DFT results

At the PBEsol level, the Co-Ni-Ag-Al compound Co2NiAgAl4 [Pmmm] (-1.5% uniaxial deformation along [100], cell otherwise fixed) shows a nearest-neighbor distance averaged over all atoms of 2.466 Å, a minimum distance from Al to its nearest neighbors of 2.408 Å and a largest Al–ligand distance in the first coordination shell of 3.045 Å.
At the revTPSS level, cesium monoantimonide [P63/mmc] (remark: doubtful: it includes the strain energy of another functional's geometry) shows a relative energy vs. the P212121 polymorph of 1095 meV per atom.
According to r2SCAN, ZnCd5S3Se3 [P3m1] (ε_biax = +0.5% in the (0001) plane) has a length of lattice vector a of 4.205 Å, a c-axis length of 20.59 Å, a density of 5.058 g/cm^3, a nearest-neighbor distance averaged over all atoms of 2.534 Å, a minimum distance from Cd to its nearest neighbors of 2.541 Å and a largest Cd–ligand distance in the first coordination shell of 2.657 Å.
According to r2SCAN, orthorhombic lanthanum scandate (uniaxially strained by +1.5% along [100]) has a cell volume per atom of 13.4 A^3/atom. As measured, unstrained LaScO3 (Pnma) has a volume of 13.31 Å³/atom (diffraction).
According to PET-OMAD-S (machine-learned potential), WMo2 [C2/m] (+2% biaxial strain in the (001) plane) has an elastic strain energy of 14.67 meV per atom and an average in-plane stress (σxx + σyy)/2 (tensile > 0) of 7.399 GPa.
According to PBE, 27R-silicon carbide (uniaxially strained by -1.5% along [1-100]) has a cell volume per atom of 10.4 A^3/atom. In the lab, unstrained SiC (27-layer polytype, R3m) shows a volume of 10.34 Å³/atom (diffraction).
According to PBEsol, ZrTa2Nb2N5 (zirconium tantalum niobium nitride) [R-3m] has a formation energy from the elements of -1.32 eV per atom.
At the r2SCAN level, IrNiCu [P3m1] shows a density of electronic states g(E) within roughly 0.2 eV on either side of the Fermi level of 0.784 states/eV per atom, a Fermi velocity averaged over the Fermi surface of 3.863 10⁵ m/s, a DOS spin polarization near EF of -9.58 % and a largest local spin magnetic moment μ_spin of 0.708 Bohr magnetons.
According to PBE, SnGe6Pb [Pm] (ε_biax = +1% in the (100) plane) has a largest Pb–ligand distance in the first coordination shell of 2.771 Å and a perpendicular strain ε⊥ along the (100) normal of -0.471 %.
According to PBEsol, Al4PAs2Sb [Cm] has a hole conductivity effective mass (directional harmonic mean) of 0.242 mₑ, a polycrystalline shear modulus in the Voigt-Reuss-Hill approximation of 37.51 GPa, a Hill Young's modulus EH of 95.32 GPa, a ν_VRH of 0.271 and an empirical Vickers hardness estimate of 5.663 GPa.
At the PET-OMat-S+D3(BJ) (machine-learned potential) level, ordered W0.75Mo0.25S2 [Imm2] (ε_biax = +2% in the (010) plane) shows a cell volume per atom of 18.2 A^3/atom.
At the PBEsol level, SiSn [Imm2] (-1.2% biaxial strain in the (001) plane) shows an elastic strain energy of 2.692 meV per atom and an average in-plane stress (σxx + σyy)/2 (tensile > 0) of -1.221 GPa.
At the GFN1-xTB (tight binding) level, 2H-MoS2 [P63/mmc] (at 1 GPa) (remark: doubtful: it relaxed to a cell whose proportions differ from the given one's by over 8%) shows an incompressibility of 59 GPa. Experiment gives MoS2 (P63/mmc) at ambient pressure a bulk modulus of 53.4 GPa (powder, energy-dispersive synchrotron XRD in a diamond anvil cell).
According to WC, Co2Pt2GeSi3 [Pm] has a formation energy from the elements of -0.58 eV per atom.
According to LDA, BaSrZr2O6 [Pmm2] (+1.2% uniaxial strain along [001]) has an elastic strain energy of 1.271 meV per atom and a longitudinal stress in uniaxial tension (+) or compression (−) of 2.501 GPa.
According to PBEsol, WMoPdSi3 (tungsten molybdenum palladium silicide) [Amm2] has a density of electronic states g(E) within roughly 0.2 eV on either side of the Fermi level of 0.742 states/eV per atom.
According to LDA, BaCuP (barium copper phosphide) [P63/mmc] (uniaxially strained by +0.5% along [0001]) has an average transverse strain of -0.139 %.
According to PET-OMAD-S (machine-learned potential), HfTiZr2O8 [P-42m] has a cell volume per atom of 10.7 A^3/atom.
According to PBEsol, WHf2SiO8 [I-4m2] (remark: without LO-TO splitting) has a maximum zone-center phonon frequency (no LO-TO splitting) of 940 cm⁻¹.
At the SevenNet-l3i5 (machine-learned potential) level, ScLuF6 (scandium lutetium fluoride) [P2/m] shows a minimum optical phonon frequency ω_min at the Γ point (imaginary modes negative) of -69.24 cm⁻¹.
At the rVV10 level, the Au-Bi compound Au2Bi [Fd-3m] (P = 1.5 GPa) shows a density of electronic states g(E) within roughly 0.2 eV on either side of the Fermi level of 0.235 states/eV per atom.
According to PBEsol, a 2D sheet of MoReS4 (molybdenum rhenium sulfide) has a density of electronic states g(E) within roughly 0.2 eV on either side of the Fermi level of 0.502 states/eV per atom.
At the MACE-MPA-0 (machine-learned potential) level, CoPtPd2Si4 (cobalt platinum palladium silicide) [Pm] (remark: without LO-TO splitting) shows a maximum zone-center phonon frequency (no LO-TO splitting) of 377 cm⁻¹.
According to PBEsol, a 2D sheet of ScSbSe2Te has an average in-plane Young's modulus Y2D of 66.21 N/m.
At the LDA level, MoWS2Se2 [P3m1] shows a cell volume per atom of 18.1 A^3/atom.
According to SevenNet-0 (machine-learned potential), Ag4LiF5 (silver lithium fluoride) [R-3m] (remark: doubtful: it relaxed to a cell whose proportions differ from the given one's by over 8%; without LO-TO splitting) has a maximum zone-center phonon frequency (no LO-TO splitting) of 335 cm⁻¹.
At the PBEsol level, rock-salt tin arsenide [Fm-3m] shows a cell volume per atom of 23.2 A^3/atom.
According to LDA, layered MnLi2O3 has a length of lattice vector a of 4.833 Å, a b-axis lattice constant of 8.356 Å, a c-axis length of 4.905 Å, a density of 4.154 g/cm^3, a nearest-neighbor distance averaged over all atoms of 1.915 Å and a lattice angle β of the conventional cell of 109.4 deg. When it is measured, a = 4.917, b = 8.507, c = 5.012 Å (6 K, neutron powder diffraction, on the paper's own axes) and the density is 3.9 g/cm³ (monoclinic).
At the LDA (VWN) level, PdNi3 [P4/mmm] (-3.6% uniaxial strain along [110]) shows a calculated energy gap of 0.00 eV.
At the PBE level, rock-salt KCl [Fm-3m] shows an average electron effective mass of 0.46 mₑ. In the lab, it shows an electron mass of 0.922 m_e (polaron mass, low temperature, cyclotron resonance).
At the PET-OMat-S (machine-learned potential) level, TiNb3Ru8Al4 [R-3m] (-1.2% biaxial strain in the (0001) plane) shows a cell volume per atom of 14.5 A^3/atom.
According to LAK, VNbMo2O10 (vanadium niobium molybdenum oxide) [P4mm] has a total magnetic moment per atom of 0.00 μB/atom.